Calculated properties

With PBEsol+U, we obtain for silver on the magnesium site (Ag_Mg) in KMg₄Sb₃ (P4/mmm, No. 123) (1-in-16 replacement) (remark: doubtful) a net spin magnetisation per cell of 0.248 μB and a maximum atom-resolved spin moment of 0.033 μB.
Calculations on ordered CuSe₀.₅Te₀.₅ (I4̄2d, No. 122) with HSE06 (remark: doubtful: it includes the strain energy of another functional's geometry) yield an E_f of -0.1 eV per atom.
Calculations on the Ag₂Cu₃F₈(1 1 0) surface (C2/m, No. 12) (10.2-Å-thick slab) with PBEsol yield a magnetization M of 0.2 μB per atom.
Calculations on a neutral strontium self-interstitial (Srᵢ) in BaSr₂Sc₂O₆ (I4/mmm, No. 139) (cell size N_atoms = 33) with r2SCAN yield a maximum host-atom displacement of 0.628 Å.
With HSE06, we obtain for the Pb₄SnSe₄Te(0 1 0) surface (Cm, No. 8) (4.3-Å-thick slab) an electron affinity (EA) of 3.1 eV.
With r2SCAN+D4, we obtain for a sheet of BiSbSe2Te (R3m) (2 layers) a calculated bandgap energy of 0.9 eV. In experiments on bulk BiSbSe2Te (tetradymite solid solution, R-3m), the band gap is 0.3 eV (77 K, scanning tunneling spectroscopy).
Calculations on MgLa₆Sn (P4/mmm, No. 123) with PBEsol yield a volume of 31 Å^3/atom.
With LDA, we obtain for the NbPdSi(101̄0) surface (P6̄2m, No. 189) (14.8-Å-thick slab) a work function Φ of 4.8 eV.
Calculations on the Zr₂AsN(1 1 0) surface (P4/mmm, No. 123) (10.1-Å-thick slab) with r2SCAN yield a work function Φ of 3.7 eV.
With PBEsol, we obtain for Ga₆P₅Sb (Cm, No. 8) a hole effective mass (harmonic mean over directions) of 0.185 mₑ.
With r2SCAN, we obtain for Nb2AsP (Cm) a mean Nb–neighbor distance (6 nearest neighbors) of 2.585 Å.
With PET-OMAD-S (machine-learned potential), we obtain for the MgSc₄PdCu₂(112̄0) surface (R3̄m, No. 166) (4.7-Å-thick slab) a γ_surf of 1.1 J/m2.
Calculations on the BaAu₃Bi₃(0001) surface (P6₃/m, No. 176) (4.8-Å-thick slab) with HSE06 (remark: doubtful: it includes the strain energy of another functional's geometry) yield a γ_surf of 0.5 J/m2.
Calculations on Ir substituting for Ga in InGaZnO4 (R3m) (1 in 4) with PET-OMat-S (machine-learned potential) yield a ΔE_sub of 5.8 eV.
With LDA, we obtain for SrCO3 (Ama2) (remark: doubtful: it includes the strain energy of another functional's geometry) an E_f of -2.5 eV per atom. Experiment gives SrCO3 (Pnma) a formation enthalpy of -1218.4 kJ/mol (298 K).
With r2SCAN, we obtain for the VPdAu(1 1 0) surface (I4mm, No. 107) (7.8-Å-thick slab) (remark: doubtful) a γ_surf of 1.5 J/m2.
With HSE06, we obtain for the MoRu₇(112̄0) surface (P6̄m2, No. 187) (5.4-Å-thick slab) (remark: doubtful: it includes the strain energy of another functional's geometry) a γ_surf of 3.5 J/m2.
Calculations on a neutral zinc vacancy defect (Vac_Zn) (next to 8 Ag and 4 Zn) in Ag₄Zn₃ (I4/mmm, No. 139) (cell size N_atoms = 35) with r2SCAN yield a mean radial displacement of the defect's first coordination shell (positive outward) of -0.054 Å and a maximum host-atom displacement of 0.101 Å.
Calculations on the (010) surface of AuAsTe4 (C2/m) (8.4 Å film) with r2SCAN+SOC yield a DOS within ~0.2 eV of EF of 0.427 states/eV per atom.
Calculations on arsenic on the sulfur site (As_S) (site 4 of 4) in In₃GaS₄Te₂ (Cm, No. 8) (1-in-12 replacement) with EV93 yield a DOS within ~0.4 eV of EF of 0.151 states/eV per atom.
With r2SCAN, we obtain for Rb₄PtP₂ (C2/m, No. 12) a unit-cell parameter a of 10.07 Å, a unit-cell parameter b of 5.816 Å, a c lattice constant of 9.669 Å, a theoretical density of 3.743 g/cm3, an avg. NN distance rNN of 2.954 Å and a nearest-neighbor distance averaged over P atoms of 2.238 Å.
With r2SCAN, we obtain for a sheet of ScPS₄ a calculated max. energy gap near EF of 2.263 eV and a calculated gap between the highest occupied and lowest unoccupied levels of 2.263 eV.
Calculations on the (010) surface of Ti2Ta2Zn (Fmmm) (8.7 Å film) with PET-OMat-S (machine-learned potential) yield a γ_surf of 1.8 J/m2.
Calculations on Zn₃In₂Se₆ (R3, No. 146) with r2SCAN yield a unit-cell parameter a of 7.006 Å and a c lattice constant of 19.99 Å.